Computed values

| Compound | Symmetry | Case | Functional | Remark | Result | expt. |
|---|---|---|---|---|---|---|
| Hf2Zr2TiN5 | #166 | - | SevenNet-l3i5 (machine-learned potential) | - | atomic volume 11.6 Å³ per atom | - |
| wurtzite GaN | P63mc | -0.5% biaxial strain in the (0001) plane | HSE06@PBE | - | calculated band-gap energy 3.24 eV | unstrained GaN (wurtzite, P63mc): band gap = 3.39 eV (298 K) |
| LiAg2 | #227 | (001) biaxial strain, ε = -1% | GGA-PBE | - | atomic volume 19.7 Å³ per atom | - |
| Sn2C | #74 | constrained to the Ge2C lattice | GGA-PBE | - | electronic DOS in a window of about ±0.2 eV centered on the Fermi energy 0.392 states/eV per atom | - |
| TaAl | P4/mmm | - | LDA (VWN) | - | calculated band-gap energy 0.00 eV | TaAl (phase not stated): band gap = 0 eV (metallic, no gap) |
| La2Se2HI | #25 | (100) biaxial strain, ε = +2% | GGA-PBEsol | - | atomic volume 27.3 Å³ per atom | - |
| BST 50/50 | #6 | (100) biaxial strain, ε = +0.8% | GGA-PBEsol | - | atomic volume 12.4 Å³ per atom | - |
| WSSe | - | sheet, +0.75% biaxial strain in its plane | HSE | doubtful | EA 3.92 eV | - |
| B2 NiTi | Pm-3m | - | rSCAN | - | atomic volume 13.3 Å³ per atom | NiTi (P21/m): volume = 13.68 Å³/atom (diffraction) |
| lithium metagermanate | #36 | (010) biaxial strain, ε = +1% | HSE06@PBE | - | calculated Eg^dir 5.392 eV | unstrained Li2GeO3 (Cmc21): optical gap = 6.0 eV |
| HT-clinoenstatite magnesium metasilicate | - | - | GGA-PBE | without LO-TO splitting | ω_max(Γ) 1033 cm^-1 | MgSiO3 (R-3): highest zone-centre phonon = 802 cm⁻¹ (powder, 293 K, Raman spectroscopy) |
| Hf2Ti2N3 | #160 | - | MACE-MPA-0 (machine-learned potential) | without LO-TO splitting | ω_max(Γ) 548 cm^-1 | - |
| titanium(III) nitride | - | (001) biaxial strain, ε = +1% | GFN1-xTB (tight binding) | without LO-TO splitting | ω_max(Γ) 307 cm^-1 | - |
| Sn2C3Si3 | P3m1 | - | MACE-MPA-0 (machine-learned potential) | - | atomic volume 16.3 Å³ per atom | - |
| Ti4HgPbC2 | #187 | (11-20) biaxial strain, ε = +1% | GGA-PBEsol | - | cell length a 3.156 Å; cell parameter along the c axis 14.02 Å; theoretical density 8.627 g cm⁻³; nearest-neighbor distance averaged over all atoms 2.341 Å; minimum distance from Pb to its nearest neighbors 3.031 Å; maximum distance from Pb to its first-shell neighbors 3.156 Å | - |
| CsCl-type iron rhodium | - | - | optB88-vdW | - | electronic DOS in a window of about ±0.2 eV centered on the Fermi energy 1.117 states/eV per atom; mean Fermi velocity ⟨vF⟩ 2.873 10⁵ m/s; spin polarization around the Fermi energy -75.77 %; G_VRH 72.88 GPa; Young's modulus E in the Hill approximation 195.3 GPa; C11 260.4 GPa | Young's modulus = 170 GPa (measured Young's modulus) |